Calculated properties

Mg2KRbF6 (Fm-3m); DFT (PBE); bulk modulus 66 GPa
WNb (Pm-3m); LAK; volume 17.5 Å³ per atom
CsCl-type CsI (Pm-3m); DFT (PBEsol); Poisson's ratio (Hill average) 0.244; longitudinal speed of sound in a polycrystal 2.225 km/s; transverse speed of sound in a polycrystal 1.295 km/s; elastic Debye temperature 119.7 K [experiment: Poisson's ratio = 0.26 (CsCl type), longitudinal speed of sound = 2.225 km/s (CsCl type, 286 K, Hill average from single-crystal constants, ultrasonic pulse), transverse speed of sound = 1.276 km/s (CsCl type, 286 K, Hill average from single-crystal constants, ultrasonic pulse), Debye temperature = 127 K (CsCl type, 298 K)]
L12 InAg3; MACE-MPA-0 (machine-learned potential); volume 19.0 Å³ per atom [experiment: volume = 17.79 Å³/atom (diffraction)]
BV2 (P-3m1); DFT (PBEsol); volume 11.1 Å³ per atom
rock-salt PbSe (Fm-3m), +1.5% biaxial strain in the (001) plane; DFT (PBEsol); density 8.135 g/cm³; mean distance to the nearest neighbour 3.044 Å; shortest distance from Pb to its first shell of neighbours 3.044 Å; longest distance from Pb to its first shell of neighbours 3.098 Å; strain normal to the (001) plane -0.251 % [experiment: unstrained PbSe (Fm-3m): density = 8.15 g/cm³ (300 K)]
wurtzite GaN (P63mc); GW (G0W0@PBE); calculated smallest direct gap 3.130 eV [experiment: band gap = 3.39 eV (2H, direct)]
WV (Pm-3m); DFT (PBEsol); bulk modulus 265 GPa
antiperovskite Ca3NBi (Pm-3m), cell parameters taken from Ca3NSb; HSE03; calculated smallest direct gap 0.812 eV
rock-salt sodium fluoride; DFT (PBEsol); volume 12.4 Å³ per atom [experiment: volume = 12.49 Å³/atom (341 K, diffraction)]
MoZrC (I41md); r2SCAN meta-GGA; density of states within about 0.2 eV of the Fermi level 0.525 states/eV per atom; Drude plasma energy (mean over directions) 2.611 eV; Drude plasma energy (in the basal plane) 2.800 eV; Drude plasma energy (along c) 2.184 eV; resistivity times mean free path, ρλ (mean over directions) 19.56 10⁻¹⁶ Ω m²; resistivity times mean free path, ρλ (in the basal plane) 17.77 10⁻¹⁶ Ω m²
α-tantalum hemicarbide (P-3m1), P = 3 GPa; r2SCAN meta-GGA; density of states within about 0.2 eV of the Fermi level 0.217 states/eV per atom; mean Fermi velocity 5.012 10⁵ m/s; Drude plasma energy (mean over directions) 3.845 eV; Drude plasma energy (in the basal plane) 3.703 eV; resistivity times mean free path, ρλ (mean over directions) 22.20 10⁻¹⁶ Ω m²; resistivity times mean free path, ρλ (in the basal plane) 23.81 10⁻¹⁶ Ω m²